First-principles data

With MACE-MPA-0 (machine-learned potential), we obtain for La3Te4 in I-43d (+1% uniaxial strain along [110]) an average volume per atom of 32.7 Å³ per atom. When unstrained La3Te4 (I-43d) is measured, the volume is 31.88 Å³/atom (diffraction). Calculations on tetragonal Al3Pt4La2Si in No. 115 with LAK (remark: doubtful: it includes the strain energy of another functional's geometry) yield a formation energy of -1.21 eV/atom. With DFT (PBEsol), we obtain for YAuZn2Ge in I4mm an average volume per atom of 18.3 Å³ per atom. With LDA (VWN), we obtain for cubic CuCa in No. 221 a mean density of states in a window of roughly ±0.2 eV centred on EF of 0.764 states/eV per atom and an avg. Fermi velocity vF of 5.926 10⁵ m/s. Calculations on monoclinic C4H10N4S2 in No. 14 with HSE06+D3 yield a S-site bond distance averaged over the first neighbor shell of 1.352 Å. With DFT (PBEsol), we obtain for hexagonal CoTiSi in No. 189 (ε_biax = -3% in the (10-10) plane) a mean density of states in a window of roughly ±0.2 eV centred on EF of 0.788 states/eV per atom, an energy relative to the unstrained structure of 29.34 meV per atom and an average of the two in-plane principal stresses (tension taken as positive) of -11.98 GPa. Calculations on tetragonal CoRhCaP2 in No. 119 (at 4 GPa) with DFT (r2SCAN) yield a unit-cell parameter a of 3.927 Å, a unit-cell parameter c of 9.436 Å, a density of 6.023 g/cm3, an avg. NN distance rNN of 2.444 Å, a shortest bond length from Co to its first coordination sphere of 2.303 Å and a largest Co–ligand distance in the first coordination shell of 2.303 Å. With DFT (LDA), we obtain for tetragonal NiNbTa in No. 129 a computed energy band gap of 0.00 eV. With HSE03, we obtain for Ag2ZnAlTe4 in Ama2 (remark: doubtful: it includes the strain energy of another functional's geometry) an energy relative to the ordered I-4 structure of 11.17 meV per atom. With PET-OMat-S+D3(BJ) (machine-learned potential), we obtain for monoclinic ZnCdMg2Te4 in No. 5 a transverse acoustic velocity vT in polycrystalline form of 1.698 km s⁻¹ and a Debye temperature from elastic constants of 178.6 K. Calculations on rhombohedral AlZnAg2Sc4 in No. 166 with HSE03 (remark: doubtful: differences from other cells or methods may come from unequal k-meshes, smearings or other settings) yield an isotropic shear modulus μ (Hill approximation) of 35.38 GPa, a modulus of elasticity (Hill average) of 92.66 GPa, a C11 of 147.3 GPa, a C12 of 57.01 GPa, a C13 of 39.07 GPa and a C33 of 164.3 GPa. Calculations on rhombohedral As2S2Se in No. 160 (ε_biax = +1% in the (0001) plane) with HSE06+D3 yield a me* of 0.19 m_0. Calculations on tetragonal Ta2SrO6 in No. 123 with DFT (PBEsol) yield a median photon energy of the optical transitions of 6.255 eV. With HSE06+D3, we obtain for triclinic C10H7P3 in No. 2 a computed minimum direct band gap of 2.649 eV. With DFT (r2SCAN), we obtain for Sn3Se4 in C2/m (-1% biaxial strain in the (001) plane) a largest Se–ligand distance in the first coordination shell of 3.024 Å and a perpendicular strain ε⊥ along the (001) normal of 1.104 %. Calculations on Heusler Co2MnSb with DFT (r2SCAN) yield an average volume per atom of 13.3 Å³ per atom. With DFT (PBEsol), we obtain for tetragonal AgCo2Ti2 in No. 127 an average volume per atom of 13.5 Å³ per atom. With SG4, we obtain for rhombohedral VAuSe2 in No. 166 (at 15 GPa) an average volume per atom of 16.2 Å³ per atom. With GLLB-SC, we obtain for SnHgZn2S4 in I-42m a me* of 0.91 m_0. Calculations on orthorhombic CO2 in No. 64 (at 0.5 GPa) with hybrid DFT (HSE06) yield a computed energy band gap of 8.48 eV. With HSEsol, we obtain for tetragonal SnIn3Pd12 in No. 123 a mean density of states in a window of roughly ±0.4 eV centred on EF of 0.487 states/eV per atom. Calculations on Zr8In4GaSn3 in I4/mmm with LAK (remark: doubtful: it includes the strain energy of another functional's geometry) yield a formation energy of -0.35 eV/atom. Calculations on orthorhombic IrTiSi in No. 62 (under uniaxial strain of +0.5% in the [001] direction) with DFT (r2SCAN) yield an average volume per atom of 14.5 Å³ per atom. With DFT (r2SCAN), we obtain for monoclinic SnMg3SrN4 in No. 8 a me* of 0.21 m_0.